Within r²SCAN+rVV10, cesium sodium cobalt fluoride (Cs2NaCoF6) (R-3m, No. 166) (-0.5% biaxial strain in the (0001) plane) is found to have a computed band gap of 0.94 eV.
Within DFT-PBEsol, cubic SrTiO3 (Pm-3m) (-2% biaxial strain in the (111) plane) is found to have a volume of 11.5 Å³/atom. Measurements on unstrained SrTiO3 (Pm-3m) find a volume of 11.85 Å³/atom (diffraction).
Ni2CuAl2 intermetallic (P3m1, No. 156) was studied in MACE-MPA-0 (machine-learned potential), where its elastic tensor component C44 equals 49.40 GPa, its Poisson's ratio (Hill) equals 0.305, its isotropic aggregate VP equals 5.857 km s⁻¹, its speed of sound (shear waves, polycrystal) equals 3.102 km s⁻¹ and its elastic Debye temperature θD equals 432.8 K.
rubidium scandium copper nitride (RbScCuN2) (P-4m2, No. 115) was studied in DFT-r2SCAN, where its magnetization M equals 0.19 Bohr magnetons per atom.
PbZrO2Se (P4/mmm, No. 123) (at 5 GPa) was studied in DFT (LDA), where its volume equals 17.3 Å³/atom.
Within PET-OMat-S (machine-learned potential), zinc mercury tin sulfide (Zn4HgSnS6) (P-3m1, No. 164) is found to have a softest optical mode frequency at q = 0 (negative if unstable) of -76.26 cm⁻¹.
Within PET-OMat-S (machine-learned potential), PbAlAsSe (P4/mmm) is found to have a volume of 24.5 Å³/atom.
pyrochlore Cd2Ta2O7 was studied in DFT-PBEsol, where its volume equals 12.7 Å³/atom. In the lab, it shows a volume of 12.71 Å³/atom (diffraction).
Ca2AgSn intermetallic (Amm2, No. 38) was studied in LAK (remark: doubtful: the k-mesh, or the interpolation on it, may be too coarse), where its N(E) within ~0.2 eV of EF equals 0.461 states/eV per atom and its average electron speed at the Fermi level equals 4.806 10⁵ m/s.
A 2D slab of GeBi2Te4 was studied in DFT-PBEsol, where its computed band gap equals 0.27 eV.
Fe2Nb intermetallic (P6_3/mmc, No. 194) (on the lattice of Fe2Mo) was studied in DFT-PBEsol (remark: doubtful: the average over energy may be far from the value at the Fermi level itself, and can even change the other way), where its spin polarisation in the vicinity of the Fermi level equals 0.78 %.
Within DFT-PBEsol, Zn3S2Se (P3m1) is found to have a softest optical mode frequency at q = 0 (negative if unstable) of 57.05 cm⁻¹, an average electronic part of the relative permittivity of 6.505 and a static refractive index n(0) averaged over directions of 2.550.
ilmenite-type MgSnO3 (R-3) was studied in HSE03, where its computed band gap equals 4.37 eV. In the lab, MgSnO3 (phase not stated) shows an optical gap of 3.38 eV (film, direct allowed, spray-deposited from 1:1 Mg:Sn solution, annealed at 500 C, Tauc plot).
HfTa3Si8 (Amm2) was studied in DFT-PBE, where its volume equals 15.4 Å³/atom.
Within DFT-PBE, Sr2TiGeO6 (Fm-3m, No. 225) (on the lattice of Sr2HfGeO6) is found to have an average distance from each atom to its closest neighbor of 2.148 Å and an average distance from the Ti site to its 6 nearest neighbors of 2.021 Å.
tungsten molybdenum oxide (W3MoO12) (P4, No. 75) (-2% biaxial strain in the (001) plane) was studied in DFT-PBEsol, where its a equals 5.135 Å, its unit cell dimension c equals 7.938 Å, its density ρ equals 6.659 g cm⁻³, its average distance from each atom to its closest neighbor equals 1.820 Å, its smallest first-neighbour distance of molybdenum equals 1.729 Å and its maximum first-shell bond length around molybdenum equals 1.886 Å.
Within AM05, MnP-type NiSi (Pnma, No. 62) (+1% uniaxial strain along [010]) is found to have a N(E) within ~0.2 eV of EF of 0.236 states/eV per atom, a strain-induced change in total energy of 0.365 meV atom⁻¹ and a uniaxial stress σ (positive in tension) of 0.732 GPa.
Within LAK, Al2PAs (R3m, No. 160) (at 2 GPa) is found to have a computed minimum direct band gap of 3.015 eV.
Within DFT-PBEsol, 211 MAX phase V2AlC is found to have a N(E) within ~0.2 eV of EF of 0.550 states/eV per atom.
Hf2TiCN2 (Imm2, No. 44) (+1.5% biaxial strain in the (001) plane) was studied in DFT-PBEsol, where its N(E) within ~0.2 eV of EF equals 0.318 states/eV per atom, its strain-induced change in total energy equals 8.346 meV atom⁻¹ and its ⟨σ∥⟩ (tension positive) equals 8.381 GPa.
Within DFT-PBEsol, lead zirconium titanium oxide (Pb2ZrTiO6) (Pmm2, No. 25) (-0.5% biaxial strain in the (001) plane) is found to have a volume of 13.6 Å³/atom.
Within DFT-PBE, calcium beryllium arsenide (CaBe2As2) (P-3m1, No. 164) (remark: without LO-TO splitting) is found to have a highest-frequency Γ mode without LO–TO splitting of 458 cm⁻¹.
γ-TiAl (P4/mmm, No. 123) (-1.2% biaxial strain in the (100) plane) was studied in DFT-PBE, where its computed band gap equals 0.00 eV. In the lab, unstrained TiAl (phase not stated) shows a band gap of 0 eV (metallic, no gap).
Within rev-vdW-DF2, zirconium tantalum telluride (ZrTaTe4) (P-3m1, No. 164) is found to have an a of 3.798 Å, a unit cell dimension c of 13.48 Å, a density ρ of 7.719 g cm⁻³, an average distance from each atom to its closest neighbor of 2.852 Å, a smallest first-neighbour distance of zirconium of 2.884 Å and a maximum first-shell bond length around zirconium of 2.884 Å.
Within rev-vdW-DF2, SnSiGeO6 (P1, No. 1) is found to have a computed minimum direct band gap of 3.142 eV.
Within DFT (LDA), double perovskite Ba2YNbO6 is found to have a computed band gap of 3.02 eV. Experimentally, Ba2YNbO6 (Fm-3m) has a band gap of 3.8 eV (powder, diffuse reflectance).
zirconium tantalum carbide (ZrTaC2) (P3m1, No. 156) was studied in DFT-r2SCAN (remark: doubtful: it includes the strain energy of another functional's geometry), where its energy per atom referenced to the P-3m1 atomic arrangement equals -23.96 meV atom⁻¹.
GeSi2 (I-4m2, No. 119) (+1% biaxial strain in the (001) plane) was studied in Tersoff (force field), where its volume equals 21.1 Å³/atom.
cadmium lead telluride (CdPbTe2) (P3m1, No. 156) was studied in RPBE, where its formation energy equals -0.41 eV atom⁻¹.
Fe5Ni (Cmmm) (-1% uniaxial strain along [100]) was studied in DFT-PBEsol, where its magnetization M equals 1.93 Bohr magnetons per atom.
rutile MnF2 (P42/mnm) (on the lattice of FeF2) was studied in DFT-PBEsol (remark: doubtful), where its directionally averaged hole effective mass (harmonic mean) equals 4.817 m0.
rhombohedral SbI3 (R-3, No. 148) (at 4 GPa) was studied in PBE+D3(BJ) (remark: without LO-TO splitting), where its highest-frequency Γ mode without LO–TO splitting equals 180 cm⁻¹. When SbI3 (R-3) at ambient pressure is measured, the highest zone-centre phonon is 177 cm⁻¹ (powder, Au mode, dispersed in Nujol, infrared absorption).